First-principles data

Zn3CdS2Se2 in Cm, No. 8; DFT-HSE06; calculated Eg: 2.35 eV
Cd3Mg2S3Se2 in Imm2, No. 44; HISS; calculated Eg: 2.74 eV
corundum-type indium oxide; WC; calculated Eg: 0.85 eV [observed: optical gap = 3.7 eV (corundum (α))]
GaCu2Ti in Fm-3m, No. 225; DFT-HSE06; calculated Eg: 0.00 eV
Ta2Ge in I4/mcm, (101) surface, 10.0 Å film; vdW-DF3-opt2; calculated Eg: 0.00 eV [observed: bulk Ta2Ge (phase not stated): band gap = 0 eV (a metal, no gap)]
Hf3Sb in I-4, (100) surface, 11.1 Å film; HSE03; calculated Eg: 0.00 eV
(11-20) AlAgAu4Mg2 surface in R-3m, No. 166, 4.5 Å slab; HSEsol; calculated Eg: 0.00 eV
(1 1 0) NiMoB2 surface in P2_1/m, No. 11, 11.6 Å slab; DFT-HSE06; calculated Eg: 0.00 eV
CuRu2Ti3 in P4/mmm, No. 123; HSEsol; calculated Eg: 0.00 eV
Ge2SnF8 in C2/m, No. 12, sheet, 2-layer; DFT-HSE06; calculated Eg: 4.82 eV
(1 1 0) Mg4Sr surface in I4/m, No. 87, 15.2 Å slab; DFT-PBEsol; calculated Eg: 0.00 eV
Al4PtIr3 in Pmmm, No. 47; DFT-PBEsol; calculated Eg: 0.00 eV
(10-10) ZnSc6Te2 surface in P-62m, No. 189, 13.3 Å slab; DFT-HSE06; calculated Eg: 0.00 eV
CuAlBr4 (copper(I) tetrabromoaluminate) in C2, No. 5; evGW0@r2SCAN; calculated Eg: 4.68 eV [observed: CuAlBr4 (P-42c): optical gap = 4.39 eV (powder, diffuse reflectance onset)]
(11-20) TiBaH4 surface in R-3m, No. 166, 6.9 Å slab; DFT-r2SCAN; calculated Eg: 0.00 eV
NiCo2PtGe4 in Pm, No. 6; LAK; calculated Eg: 0.00 eV
BaTiO3 (barium titanate) in C2/c, No. 15, (0 0 1)-oriented surface, 5.9 Å slab; DFT-HSE06; calculated Eg: 4.98 eV [observed: BaTiO3 (P4mm): band gap = 3.3 eV (n-type)]
(0001) Mo6V surface in R-3m, No. 166, 12.6 Å slab; HISS; calculated Eg: 0.00 eV
(10-10) Cu2Nb surface in P6_3/mmc, No. 194, 12.5 Å slab; DFT-PBEsol; calculated Eg: 0.00 eV
SrB2C2 in I4/mcm, No. 140; GW (G0W0@HSE06); calculated Eg: 1.09 eV
LaLi3As2, (10-10) film, about 11 Å thick, with sodium in place of the outermost lithium; HSEsol; calculated Eg: 0.55 eV
(1 0 0) Rb2Cs3I5 surface in C2/m, No. 12, 15.3 Å slab; DFT-HSE06; calculated Eg: 3.82 eV
MnNi5 in Cmmm; DFT-HSE06; calculated Eg: 0.00 eV
(0 1 0) Sr5N2S2 surface in C2/m, No. 12, 7.3 Å slab; DFT-r2SCAN; calculated Eg: 0.89 eV
MgPd7Sb2As2 in C2/m, (100) surface, 8.1 Å film; DFT-r2SCAN; calculated Eg: 0.00 eV
Ba2Y2AgAuTe6 in Amm2; DFT (LDA); calculated Eg: 0.64 eV
(0 0 1) IrPTe surface in P2_13, No. 198, 12.0 Å slab; DFT-r2SCAN; calculated Eg: 0.48 eV
Fe6GaGe in Amm2; PBEsol+DMFT; calculated Eg: 0.00 eV
IrMo, (110) film, roughly 10 Å in thickness, a {100} face of the cubic parent, outermost iridium substituted with copper; HSEsol; calculated Eg: 0.00 eV
(0 0 1) Cu2LiKBr4 surface in I222, No. 23, 4.2 Å slab; vdW-DF3-opt2; calculated Eg: 2.55 eV
NbVMoAl in Ama2; BEEF-vdW; calculated Eg: 0.00 eV
RbErO2 in R-3m, (11-20) surface, 5.2 Å film; DFT-PBEsol (remark: doubtful: the gap is so narrow that the bands may be crossed or inverted); calculated Eg: 0.10 eV